Computed values

YSc4GaN6 [Cm], on the lattice of YSc4InN6 by hybrid DFT (HSE06) -> computed lowest direct band-gap energy E_dir 1.594 eV
monoclinic GeN4Pb2Zr [Cm], -2% biaxial strain in the (100) plane by HSE06@PBE -> computed lowest direct band-gap energy E_dir 2.892 eV
trigonal HfSSe [P3m1] by rSCAN -> computed lowest direct band-gap energy E_dir 1.886 eV
cubic Ba2O6TeZn [Fm-3m] by DFT-PBEsol -> computed lowest direct band-gap energy E_dir 0.674 eV
monoclinic CuC5N3H4S [P21], +1% biaxial strain in the (001) plane, other dimensions held by r2SCAN+D3(BJ) -> computed lowest direct band-gap energy E_dir 1.476 eV
Bi2S2Se, 2D slab by hybrid DFT (HSE06) -> computed lowest direct band-gap energy E_dir 1.961 eV
cubic ClRb [Pm-3m], +1% biaxial strain in the (110) plane, other dimensions held by GW (G₀W₀@LDA) -> computed lowest direct band-gap energy E_dir 7.741 eV [lab value: unstrained ClRb (NaCl structure, Fm-3m): band gap 8.5 eV]
SnTiS2Se2 [P3m1], +1% biaxial strain in the (0001) plane, other dimensions held by B3LYP (remark: doubtful: the step to a band edge, which was taken from another method's bands, may not hold here) -> computed lowest direct band-gap energy E_dir 1.469 eV
trigonal Ga4SSe3 [P3m1], -2.4% biaxial strain in the (0001) plane by PBE0@PBE -> computed lowest direct band-gap energy E_dir 3.019 eV
AuCl, 2D slab, -1% biaxial strain in its plane by hybrid DFT (HSE06) -> computed lowest direct band-gap energy E_dir 3.399 eV
monoclinic Ge5P6Si [Cm], -1.2% uniaxial strain along [100] by DFT (LDA) -> computed lowest direct band-gap energy E_dir 0.369 eV
ScGaN2 [P4/mmm] by hybrid DFT (HSE06) -> computed lowest direct band-gap energy E_dir 1.516 eV
h-NSc by DFT-PBEsol -> computed lowest direct band-gap energy E_dir 1.102 eV [lab value: NSc (rock-salt, Fm-3m): smallest direct gap 2.1 eV]
monoclinic Li2NbO6Ta [C2], +1% uniaxial strain along [010] by DFT-PBE -> computed lowest direct band-gap energy E_dir 3.907 eV
tetragonal Cu2S2Sr [I4/mmm], on the lattice of BaCu2S2 by DFT (r2SCAN) -> computed lowest direct band-gap energy E_dir 1.274 eV
hexagonal Al2NP [P-6m2] by hybrid DFT (HSE06) -> computed lowest direct band-gap energy E_dir 1.787 eV
tetragonal BiKO6Ti2 [P4/mmm], at 10 GPa by HSEsol -> computed lowest direct band-gap energy E_dir 3.875 eV [lab value: K0.5Bi0.5TiO3 (alloy, P4mm) at ambient pressure: optical gap 3.01 eV (ceramic, direct, (αhν)^2 plot, UV-visible Tauc plot)]
AlB3N4 [P3m1], -1% biaxial strain in the (11-20) plane by DFT-PBE -> computed lowest direct band-gap energy E_dir 4.949 eV
SbScSe2Te, 2D slab by AM05 -> computed lowest direct band-gap energy E_dir 0.613 eV
alpha-GaPO4 [P3121], -2% biaxial strain in the (0001) plane by HSE06@PBE -> computed lowest direct band-gap energy E_dir 6.495 eV [lab value: unstrained GaPO4 (P3121): band gap 7.1 eV]
tetragonal NbO4Y [P-4m2] by SCAN -> computed lowest direct band-gap energy E_dir 2.529 eV [lab value: NbO4Y (monoclinic fergusonite, C2/c): band gap 4.55 eV (powder, UV-vis diffuse reflectance)]
orthorhombic MgO2Zn [Pmn21], -1% biaxial strain in the (001) plane by DFT-PBE -> computed lowest direct band-gap energy E_dir 1.902 eV [lab value: MgO2Zn (alloy, P63mc): band gap 4.5 eV (film)]
orthorhombic CrMg2MoO8 [Amm2], -1.5% uniaxial strain along [100] by DFT-PBEsol -> computed lowest direct band-gap energy E_dir 2.593 eV
orthorhombic B3GaN3P [Pmm2] by HSE06@PBE -> computed lowest direct band-gap energy E_dir 2.512 eV